Simulation summary

Task: estimate the PET-MAD-S 1.6 (machine-learned potential) result for layered perovskite MoSr2O4 (space group I4/mmm, No. 139) (+1.2% axial strain in the [110] direction).
Answer: volume 14.1 Å³ per atom

Task: estimate the HSE06@PBE result for MoSSe (space group P3m1, No. 156).
Answer: calculated minimum direct energy gap 1.301 eV

Task: estimate the DFT-PBE result for AlAs (+1.5% (001) biaxial strain) (remark: without LO-TO splitting).
Answer: ω_max(Γ) 340 cm⁻¹
As measured, unstrained AlAs (zinc blende, F-43m) has a highest zone-centre phonon of 363 cm⁻¹ (Raman).

Task: estimate the DFT-PBEsol result for MoTa3O8 (space group Immm, No. 71) (P = 20 GPa).
Answer: volume 10.8 Å³ per atom